Simulation summary

ZrVCu2Sn4 (P4mm) by WC → calculated bandgap energy 0.0 eV
W5Al2CN2 (R-3m) by r²SCAN → V/N 12 Å³/atom
InGaCrAlO6 (R3), spins 120° spiral by HSE → calculated bandgap energy 4.0 eV
Hg2Zn6S7Se (P3m1) by GGA-PBEsol → formation energy from the elements -0.6 eV per atom
Pb2SbTe2Se (Pm) by HSE → density of states within about 0.4 eV of the Fermi energy 0.210 states/eV per atom
Ga4C2SSe (I-4) by r²SCAN → compression modulus 109 GPa
HfZr2Ag (P4/mmm), +2% biaxial strain in the (110) plane by r²SCAN → V/N 22 Å³/atom
hexagonal Al4SiC4, -2% axial strain in the [0001] direction by HSE → calculated minimum direct band gap 2.667 eV, energy relative to the unstrained structure 5.745 meV/atom, uniaxial stress (+ tensile, − compressive) -8.346 GPa; vs measured: unstrained Al4SiC4 (hexagonal wurtzite-type Al4SiC4, P63mc): smallest direct gap 3.2 eV (phase modulated spectroscopic ellipsometry)
Al5GaNP3As2 (Pm) by PBEsol+D3(BJ) → formation energy from the elements -0.5 eV per atom
Mg3Hg4Se2Te5 (R3m), using the Cd3Hg4Se2Te5 cell parameters by EV93 → calculated minimum direct band gap 0.218 eV
ZrTiNi2Si2 (P-4m2), using the ZrTiPt2Si2 cell parameters by GGA-PBEsol → elastic constant C13 36.45 GPa, elastic constant C33 148.7 GPa, elastic constant C44 63.12 GPa, ν_VRH 0.177, vL (polycrystal) 5.632 km/s, polycrystalline transverse sound velocity 3.527 km/s
Pt2Ru2GeSi3 (Pm), using the Pt2Ni2GeSi3 cell parameters by GGA-PBEsol → density of states within about 0.2 eV of the Fermi energy 0.579 states/eV per atom
HfFePd6 (P4/mmm) by GGA-PBEsol → net magnetic moment μ 0.6 μB/atom
Cu2MnHfS4 (I-42m), (010) biaxial strain, ε = -1% by PBEsol+DMFT → maximum PM-phase persistent d-shell moment 4.755 Bohr magnetons, maximum instantaneous local moment of a d shell 4.782 Bohr magnetons
Rh4Pt (R-3m) by PET-OMat-S (machine-learned potential) → elastic constant C44 107.2 GPa, ν_VRH 0.287, vL (polycrystal) 5.376 km/s, polycrystalline transverse sound velocity 2.940 km/s, Debye temperature from elastic constants 401.5 K
MgCdTe2 (P-4m2) by DD-RSH-CAM → calculated bandgap energy 2.6 eV
Sc5Cu4Al (P4/mmm), +1.5% axial strain in the [100] direction by SG4 → V/N 17 Å³/atom
KAuBa2Sb2 (P-6m2) by HSE (remark: doubtful: it includes the strain energy of another functional's geometry) → formation energy from the elements -0.7 eV per atom
H4PbNCl3 (R3) by r²SCAN → formation energy from the elements -0.9 eV per atom
Zn6Te5Se (I222) by GLLB-SC → calculated bandgap energy 0.8 eV
Y3MoS6 (R-3) by SOGGA (remark: not the ground state; doubtful: it includes the strain energy of another functional's geometry) → formation energy from the elements -1.6 eV per atom
SrMnGa3 (Pm-3m) by PBE0-1/3 → maximum local spin moment 3.540 Bohr magnetons
Ca4N2Se (Cmcm), at 10 GPa by HSE → calculated bandgap energy 1.9 eV
hexagonal close-packed elemental ruthenium, (0001) biaxial strain, ε = +1.6% by EAM (force field) → minimum optical phonon frequency ω_min at the Γ point (imaginary modes negative) 188.8 cm⁻¹